First-principles data

hexagonal Si4Ta5 (space group P6/mmm) by r²SCAN => magnetic moment 0.00 μB/atom
cubic BiLi2Na (space group Fm-3m) by HSE06 => calculated least direct gap 1.14 eV
CoTeCl (space group P3m1) by r²SCAN+rVV10 => volume 21.7 Å³/atom
hexagonal B2Mn3Y (space group P6/mmm) by r²SCAN => largest atomic moment 2.39 μB, magnetisation 1.07 T, size of the spin polarisation at Fermi level 53 %, lead of parallel spins over the best other order 44.5 meV per magnetic atom
monoclinic Na3O4Sb (space group P2/c) by r²SCAN+rVV10 => magnetic moment 0.00 μB/atom
Li2SrMg(PO4)2 (space group P-3), gap: HSE06, wavelength: 589, thickness: 500 by r²SCAN with independent particles and HSE06's gap, at long wavelengths => long-wave refractive index by independent particles 1.64, long-wave birefringence by independent particles 0.000
tetragonal CsLi2NbSe4 (space group P-42m) by HSE06 => calculated band gap 2.91 eV
monoclinic AlLaO5Ti (space group C2/m) by r²SCAN => magnetic moment 0.00 μB/atom
hexagonal BBeMn (space group P-62m) by PBE => magnetic moment 0.00 μB/atom
monoclinic Bi2O9S2 (space group C2), NM calculation by PBE => volume 16.2 Å³/atom [expt.: Bi2O9S2 (P-1): volume 13.49 Å³/atom (diffraction)]
tetragonal B2FeMg2Rh5 (space group P4/mbm) by r²SCAN (remark: the magnetic order is undecided) => largest atomic moment 3.40 μB, magnetisation 0.00 T, size of the spin polarisation at Fermi level 0.0 %, lead of parallel spins over the best other order -3 meV per magnetic atom
cubic AlF6Y (space group Fm-3m) by PBE0 => formation energy -4.05 eV/atom